{"formula": "InO₃Sc", "sg": "Imma, no. 74", "xc": "hybrid DFT (HSE06)", "remark": "without LO-TO splitting", "highest-frequency Γ mode without LO–TO splitting [1/cm]": 688}
{"formula": "AlIrMnTa", "sg": "F4̄3m, no. 216", "case": "[111] axis strained uniaxially by -0.75%", "xc": "DFT (PBEsol)", "remark": "without LO-TO splitting", "highest-frequency Γ mode without LO–TO splitting [1/cm]": 327}
{"formula": "Cd₂GeS₄", "sg": "I4̄2m, no. 121", "xc": "MACE-MPA-0 (machine-learned potential)", "remark": "without LO-TO splitting", "highest-frequency Γ mode without LO–TO splitting [1/cm]": 363}
{"formula": "Bi₂SSeTe", "sg": "P2₁/m, no. 11", "xc": "rVV10", "remark": "without LO-TO splitting", "highest-frequency Γ mode without LO–TO splitting [1/cm]": 217}
{"formula": "GaIn₃S₂Se₂", "sg": "R3m, no. 160", "case": "(0001) in-plane biaxial strain of -1%", "xc": "HSE06+D3(BJ)", "remark": "without LO-TO splitting", "highest-frequency Γ mode without LO–TO splitting [1/cm]": 308}
{"formula": "Ag₃Ni₂", "sg": "R3̄m, no. 166", "xc": "DFT (r2SCAN)", "remark": "without LO-TO splitting", "highest-frequency Γ mode without LO–TO splitting [1/cm]": 225}
{"formula": "AlB₂N₂P", "sg": "I4̄m2, no. 119", "xc": "DFT (r2SCAN)", "remark": "without LO-TO splitting", "highest-frequency Γ mode without LO–TO splitting [1/cm]": 957}
{"formula": "rock-salt NSc", "sg": "Fm3̄m, no. 225", "xc": "DFT (PBEsol)", "remark": "without LO-TO splitting", "highest-frequency Γ mode without LO–TO splitting [1/cm]": 304, "experiment": "NSc (Fm-3m): highest zone-centre phonon 340.7 cm⁻¹ (film, spectroscopic ellipsometry)"}
{"formula": "Rb2Li2CaZnSe4", "sg": "C222", "xc": "DFT (r2SCAN)", "remark": "without LO-TO splitting", "highest-frequency Γ mode without LO–TO splitting [1/cm]": 400}
{"formula": "TaCo4Al5", "sg": "P4/mmm", "xc": "DFT (PBEsol)", "remark": "without LO-TO splitting", "highest-frequency Γ mode without LO–TO splitting [1/cm]": 412}
{"formula": "Nb₃Ta₄", "sg": "P6/mmm, no. 191", "case": "(0001)-plane biaxial strain: -3.6%, cell clamped out of plane", "xc": "MACE-MPA-0 (machine-learned potential)", "remark": "without LO-TO splitting", "highest-frequency Γ mode without LO–TO splitting [1/cm]": 401}
{"formula": "HIOZr", "sg": "R3̄m, no. 166", "case": "in the unit cell of ThOHI", "xc": "HSE06+D3(BJ)", "remark": "without LO-TO splitting", "highest-frequency Γ mode without LO–TO splitting [1/cm]": 900}
{"formula": "H₃Na₂Rb", "sg": "Immm, no. 71", "case": "[001] axis strained uniaxially by +0.75%", "xc": "PET-MAD-S 1.6 (machine-learned potential)", "remark": "without LO-TO splitting", "highest-frequency Γ mode without LO–TO splitting [1/cm]": 888}
{"formula": "Ba₂O₆SbTl", "sg": "I4/m, no. 87", "case": "at 12 gigapascals", "xc": "HSE12s+SOC", "remark": "without LO-TO splitting", "highest-frequency Γ mode without LO–TO splitting [1/cm]": 844}
{"formula": "KSc2NbO6", "sg": "C2/m", "xc": "DFT (PBEsol)", "remark": "without LO-TO splitting", "highest-frequency Γ mode without LO–TO splitting [1/cm]": 791}
{"formula": "CrB-type VB", "sg": "Cmcm", "case": "-2.4% uniaxial strain along [010]", "xc": "HISS", "remark": "without LO-TO splitting", "highest-frequency Γ mode without LO–TO splitting [1/cm]": 815}
{"formula": "AuCu₄", "sg": "I4/m, no. 87", "xc": "PET-OMAD-S (machine-learned potential)", "remark": "without LO-TO splitting", "highest-frequency Γ mode without LO–TO splitting [1/cm]": 210}
{"formula": "CdPb₂Se₄Sn", "sg": "R3m, no. 160", "case": "[0001] axis strained uniaxially by +1.6%", "xc": "hybrid DFT (HSE06)", "remark": "without LO-TO splitting", "highest-frequency Γ mode without LO–TO splitting [1/cm]": 162}
{"formula": "Co₅Hf", "sg": "Cmmm, no. 65", "xc": "DFT (PBEsol)", "remark": "without LO-TO splitting", "highest-frequency Γ mode without LO–TO splitting [1/cm]": 291}
{"formula": "A15 IrTi₃", "sg": "Pm3̄n, no. 223", "case": "(001) in-plane biaxial strain of +3.6%", "xc": "DFT (r2SCAN)", "remark": "without LO-TO splitting", "highest-frequency Γ mode without LO–TO splitting [1/cm]": 341}
{"formula": "BiBr₆CsIn₂", "sg": "R3, no. 146", "xc": "hybrid DFT (HSE06)", "remark": "without LO-TO splitting", "highest-frequency Γ mode without LO–TO splitting [1/cm]": 149}
{"formula": "CdCu₆In", "sg": "P6̄m2, no. 187", "xc": "PET-OMAD-S (machine-learned potential)", "remark": "without LO-TO splitting", "highest-frequency Γ mode without LO–TO splitting [1/cm]": 227}
{"formula": "Cd5S4Te", "sg": "P3m1", "xc": "DFT (r2SCAN)", "remark": "without LO-TO splitting", "highest-frequency Γ mode without LO–TO splitting [1/cm]": 291}
{"formula": "AsNa₂PS₄", "sg": "P1, no. 1", "case": "[001] axis strained uniaxially by +2%", "xc": "DFT (r2SCAN)", "remark": "without LO-TO splitting", "highest-frequency Γ mode without LO–TO splitting [1/cm]": 509}